- LaNi3Si2(10-10) surface (P63/mmc), thickness t = 10.2 Å: r2SCAN surface energy 1.96 J/m2
- SrYAgSTe2 (Cmcm), neutral Y vacancy, 36-atom host supercell, chemical potentials taken from the elemental phases: MACE-MPA-0 (machine-learned potential) (remark: doubtful: the cell, or its vacuum, may be too small for this result) formation energy 4.73 eV
- KTaS5 (P21/c): r2SCAN+SOC calculated widest gap near the Fermi level 1.776 eV, calculated gap between filled and empty levels 1.776 eV
- half-Heusler ZrIrAs(110) surface (F-43m), thickness t = 12.9 Å: r2SCAN work function 3.88 eV
- Zr3N2 (R3m): HISS calculated band gap 0.00 eV
- Cs3Ag3AsP (R3m): HSE06 formation energy -0.39 eV/atom
- IrIn3(110) surface (Pnma), thickness t = 5.5 Å: HSE06 calculated band gap 0.00 eV; vs lab value: bulk IrIn3 (P42/mnm): band gap 0 eV (metallic, no gap)
- TiMoReS6 (Cm), two-dimensional structure, 2 layers thick: HSEsol work function 5.67 eV
- Cs2Rb2OAt2 (I4/mmm): r2SCAN (remark: doubtful) hole mass (harmonic mean over directions) 1.640 m_e
- CaCu11Si (P-1), neutral Cu vacancy (next to 10 Cu), 26-atom supercell: HSE06 density of states within about 0.4 eV of the Fermi level 0.245 states/eV per atom
- B3PAsSb(010) surface (Cm), thickness t = 3.4 Å: LDA (remark: doubtful: it includes the strain energy of another functional's geometry) surface energy 1.28 J/m2
- CoCu4Al5 (C2/m), (010) surface, 4.0 Å film: HISS (remark: doubtful: it includes the strain energy of another functional's geometry) surface energy 1.23 J/m2
- CsAuSe3(001) surface (C2/c), thickness t = 14.1 Å: r2SCAN surface energy 0.12 J/m2
- CoAlGe(100) surface (P4/nmm), thickness t = 5.8 Å: SOGGA work function 4.77 eV
- BaSiSe3 (C2/m), As-on-Se substitution (3-fold site), dopant: As, 8.33%: PBEsol net spin moment of the cell 1 μB, largest spin moment on one atom 0.292 μB
- MoAlN2(11-20) surface (P3m1), thickness t = 7.5 Å: r2SCAN+SOC density of states within about 0.2 eV of the Fermi level 0.154 states/eV per atom
- LaY4LuO9 (Cm), N-on-O substitution (next to 2 La and 3 Y), 1/27 substitution: r2SCAN net spin moment of the cell 1 μB, largest spin moment on one atom 0.778 μB
- FeCo3Pd2(11-20) surface (P3m1), thickness t = 5.2 Å: r2SCAN surface energy 1.91 J/m2
- Ca3InGa, slab model of the (001) surface, film thickness ca. 8 Å, Miller indices {110} in the underlying tetragonal lattice, Y substitution at the outermost Ca positions: HSE06 work function 3.48 eV
- Mo2Pd3, slab model of the (001) surface, roughly 10 Å in thickness, corresponding to a {100} face of the cubic parent: LDA work function 4.65 eV
- cobalt distannide (I4/mcm), Ti-on-Sn substitution, 1/16 substitution: HSEsol density of states within about 0.4 eV of the Fermi level 0.330 states/eV per atom
- CdIn4As4Se (R3m), (11-20) surface, 4.3 Å film: PET-OMAD-S (machine-learned potential) surface energy 0.43 J/m2
- ScZrFeGe2 (C2/m): r2SCAN+rVV10 density of states within about 0.4 eV of the Fermi level 0.657 states/eV per atom
- Ba3Cu2O5, slab model of the (010) surface, thickness: approx. 8 Å, indexing: ordered cell, substitution: Ca for outermost Ba: HSE06 ionization energy 4.09 eV